Calculated properties

crystal & symmetry & case & experimental value & theory & result \\
\hline
K₂O₄PTl(100) & Imm2 & 11.3 Å film & - & DFT (LDA) & computed smallest direct gap 3.293 eV \\
Pb₅Sn₂S₇ (lead tin sulfide) & P-1 & (001) slab, 9.2 Å film & - & HSE12s & computed smallest direct gap 1.098 eV \\
LuScO3 & P63/mmc & (11-20) surface, 3.5 Å film & - & hybrid DFT (HSE06) & computed smallest direct gap 4.700 eV \\
ZnGeN2 & I-42d & (110) surface, 9.6 Å film & ZnGeN2 (Pna21): band gap = 3.4 eV (vapor-liquid-solid grown, photoluminescence) & DFT (r2SCAN) & computed smallest direct gap 1.757 eV \\
2H-BaNiO₃(11-20) & P6₃/mmc & 8.4 Å film & - & hybrid DFT (HSE06) & computed smallest direct gap 2.770 eV \\
ZrSe₂ (zirconium selenide) & P6₃mc & two-dimensional crystal, 2 layers & bulk ZrSe2 (P-3m1): smallest direct gap = 1.61 eV & HSE06+D3 & computed smallest direct gap 1.855 eV; hole mass (harmonic mean over directions) 0.197 m_e \\
As₂BCs₃(110) & C2/c & 20.2 Å film & - & hybrid DFT (HSE06) & computed smallest direct gap 1.801 eV \\
ClHfSe₂Tl & P2₁/m & - & - & hybrid DFT (HSE06) & computed smallest direct gap 1.796 eV \\
LiYF₄ (lithium yttrium fluoride) & I4₁/a & - & optical gap = 10.7 eV (single crystal, reflection spectra) & GW (G0W0@r²SCAN) & computed smallest direct gap 11.66 eV \\
CGe & P2/m & two-dimensional crystal, 3 layers & - & HISS & computed smallest direct gap 1.628 eV \\
Rb₂AuCuTe₂ (rubidium gold copper telluride) & - & (100)-oriented film, about 8 Å thick (on the ordered crystal's own axes), with K for the outermost Rb & - & DFT (LDA) & computed smallest direct gap 1.250 eV \\
BaMgBiH & P4/nmm & (100) surface, 9.4 Å film & - & hybrid DFT (HSE06) & computed smallest direct gap 1.621 eV \\